Simulation summary

compound	symmetry	system	method	remark	result	experimental value
TaNbMn<sub>2</sub>Ni<sub>4</sub>	#123	periodic 1/1 multilayer	PET-OMat-S (machine-learned potential)	-	G<sub>VRH</sub> 75.44 GPa; polycrystalline Young's modulus (Hill) 187.3 GPa; Poisson's ratio (Voigt–Reuss–Hill average) 0.241; polycrystalline longitudinal sound velocity 4.684 km/s; transverse elastic wave velocity in the polycrystal 2.735 km/s; Debye temperature derived from elastic moduli 386.8 K	-
PdAu	#227	periodic 2/2 multilayer	r2SCAN-L	-	cell volume per atom 16.8 Å³/atom	-
NiAs-type TiS	-	-	r2SCAN+rVV10	-	density of states N(E) averaged over approximately E<sub>F</sub> ± 0.4 eV 0.583 states/eV per atom	-
BaSrMgZnN	#25	periodic 2/2 multilayer	PET-MAD-S 1.6 (machine-learned potential)	-	G<sub>VRH</sub> 25.31 GPa; polycrystalline Young's modulus (Hill) 62.74 GPa; Poisson's ratio (Voigt–Reuss–Hill average) 0.240; polycrystalline longitudinal sound velocity 4.186 km/s; transverse elastic wave velocity in the polycrystal 2.450 km/s; Debye temperature derived from elastic moduli 273.4 K	-
LiYCu<sub>2</sub>P<sub>2</sub>	#164	-	HSEsol	-	calculated band gap 0.00 eV	-
VSnO4	Cmmm	1 + 1 superlattice	hybrid DFT (HSE06)	-	calculated band gap 2.75 eV	-
ZrTiSe2S2	P21/m	2 + 2 superlattice	rVV10	-	E<sub>form</sub> -1.37 eV/atom	-
GeSe<sub>2</sub>	#122	-	DFT (PBEsol)	-	E<sub>form</sub> -0.22 eV/atom	GeSe2 (P21/c): formation enthalpy -102 kJ/mol, or -0.353 eV per atom (by combustion calorimetry in fluorine)
LaYTa2O8	Cm	1 + 1 superlattice	DFT (PBEsol)	-	direction-averaged hole mass m<sub>h</sub> (harmonic mean) 3.251 m₀	-
Fe<sub>4</sub>MnCoPt<sub>4</sub>Ni<sub>2</sub>	#99	periodic 2/2 multilayer	hybrid DFT (HSE06)	doubtful: it includes the strain energy of another functional's geometry	E<sub>form</sub> -0.37 eV/atom	-
CdNiSn<sub>2</sub>N<sub>4</sub>	#82	periodic 1/1 multilayer	DFT (r2SCAN)	-	reflectivity at 589 nm 20.85 %; optical constant n at 589 nm 2.345; extinction coefficient at 589 nm 0.813; optical constant n at 193 nm 2.048; extinction coefficient at 193 nm 1.188	-
Ca<sub>4</sub>CdSnPb	#166	periodic 2/2 multilayer	r2SCAN+rVV10	doubtful: it includes the strain energy of another functional's geometry	E<sub>form</sub> -0.62 eV/atom	-
CsRbMg<sub>2</sub>Sb<sub>2</sub>	#99	-	HSEsol	-	elastic stiffness constant C<sub>33</sub> 27.19 GPa; elastic stiffness constant C<sub>44</sub> 8.56 GPa; Poisson's ratio (Voigt–Reuss–Hill average) 0.240; polycrystalline longitudinal sound velocity 3.068 km/s; transverse elastic wave velocity in the polycrystal 1.794 km/s; Debye temperature derived from elastic moduli 182.2 K	-
In<sub>2</sub>Ga<sub>2</sub>P<sub>2</sub>AsSb	#5	periodic 3/3 multilayer	DFT-LDA	-	calculated band gap 0.15 eV	-
LaScAl<sub>4</sub>	#216	periodic 1/1 multilayer	DFT-LDA	-	density of states N(E) averaged over approximately E<sub>F</sub> ± 0.4 eV 0.609 states/eV per atom	-
FeCoGaGe	#123	periodic 2/2 multilayer	MACE-MPA-0 (machine-learned potential)	-	cell volume per atom 12.0 Å³/atom	-
Cu2AlInBr8	C2, monoclinic	1:1 superlattice	DFT (r2SCAN)	-	effective mass of electrons 0.52 m₀	-
LiIr<sub>2</sub>Sn<sub>2</sub>	#59	-	hybrid DFT (HSE06)	doubtful: it includes the strain energy of another functional's geometry	E<sub>form</sub> -0.37 eV/atom	-
Sr<sub>2</sub>MgH<sub>6</sub>	#164	-	hybrid DFT (HSE06)	-	cell volume per atom 12.0 Å³/atom	-
AuB2	P6/mmm	-	TM	-	cell volume per atom 10.6 Å³/atom	volume 10.02 Å³/atom (diffraction)
LiNaNb<sub>2</sub>Se<sub>6</sub>	#38	-	DFT (PBEsol)	-	direction-averaged hole mass m<sub>h</sub> (harmonic mean) 0.644 m₀	-
PtAg<sub>3</sub>	#221	-	DFT (r2SCAN)	-	density 12.92 g/cc; average nearest-neighbour interatomic distance 2.867 angstrom; a 4.054 angstrom; average distance from Ag to its 12 nearest neighbors 2.867 angstrom	-
IrAl2	Fm-3m	-	hybrid DFT (HSE06)	-	cell volume per atom 16.7 Å³/atom	-
Hf<sub>4</sub>InGaC<sub>2</sub>	#166	periodic 1/1 multilayer	WC	-	density of states N(E) averaged over approximately E<sub>F</sub> ± 0.4 eV 0.296 states/eV per atom	-